{"compound": "PdMgSr", "space_group": "No. 62", "method": "DFT-r2SCAN", "flat-surface solar absorptance [%]": 35, "−ε_1/ε_2 at 633 nm": 0.73, "reflectivity at 633 nm [%]": 65, "visible light transmittance of a film 10 nm thick [%]": 38}
{"compound": "magnesite (MgCO3)", "space_group": "No. 167", "method": "DFT-HSE06", "remark": "without LO-TO splitting", "top zone-centre optical mode [cm^-1]": 1497, "lab value": "highest zone-centre phonon = 1446 cm⁻¹ (single crystal, Raman)"}
{"compound": "Hg2GeS4", "space_group": "No. 82", "system": "start: r²SCAN", "method": "GW (G0W0@r2SCAN)", "calculated electronic band gap [eV]": 2.1}
{"compound": "LaLiGeSe4", "space_group": "No. 11", "method": "DFT-PBEsol", "calculated smallest direct gap [eV]": 0.96}
{"compound": "AuCsSe2", "space_group": "No. 127", "method": "DFT-HSE06", "calculated smallest direct gap [eV]": 2.10}
{"compound": "SrAuSb", "space_group": "P-6m2", "method": "DFT-PBEsol", "ΔE_f [eV per atom]": -0.9}
{"compound": "RuTcTi2", "space_group": "No. 123", "method": "DFT-r2SCAN", "r2SCAN square-wire resistivity ρ (w = 8 nm, T = 300 K) [μΩ cm]": 21.9}
{"compound": "MoHfSb", "space_group": "No. 139", "method": "DFT-r2SCAN", "magnetization M [μB per atom]": 0.0}
{"compound": "wurtzite CuCl", "space_group": "P63mc", "method": "DFT-r2SCAN", "mean atomic volume [Å³/atom]": 19, "lab value": "volume = 21.25 Å³/atom (diffraction)"}
{"compound": "Cu2Al3", "space_group": "P-3m1", "method": "DFT-PBEsol", "minimum eigenvalue of the electron-phonon resistivity tensor ρ_e-ph at 300 K [μΩ cm]": 6.92, "resistivity anisotropy ρ_max/ρ_min": 1.25, "Ziman resistivity ρ_e-ph at T = 77 K [μΩ cm]": 0.97, "temperature coefficient of resistivity (TCR) due to electron-phonon scattering at 300 K [% per K]": 0.38, "Drude scattering time τ at 300 K [fs]": 17.6, "ħω_p (PBEsol) [eV]": 6.13}
{"compound": "CsSbO3H2", "space_group": "No. 11", "method": "DFT-HSE06", "calculated smallest direct gap [eV]": 4.69, "bandgap calculated with spin–orbit coupling (SOC) [eV]": 4.68, "mass density [g/cc]": 3.97, "energy relative to competing phases [meV per atom]": 17}
{"compound": "GaP", "method": "DFT-HSE06", "calculated electronic band gap [eV]": 2.2, "lab value": "band gap = 2.25 eV (zincblende, indirect)"}
{"compound": "AlNaTe2", "space_group": "No. 122", "method": "r2SCAN+rVV10", "calculated electronic band gap [eV]": 2.8}
{"compound": "Be2RbF5", "space_group": "No. 155", "method": "DFT-r2SCAN", "magnetization M [μB per atom]": 0.0}
{"compound": "Ge7SiAs8Se8", "space_group": "No. 43", "method": "r2SCAN+rVV10", "remark": "without LO-TO splitting", "top zone-centre optical mode [cm^-1]": 436}
{"compound": "LiNO3·H2O", "space_group": "No. 1", "method": "vdW-DF3-opt2", "energy relative to competing phases [meV per atom]": 12}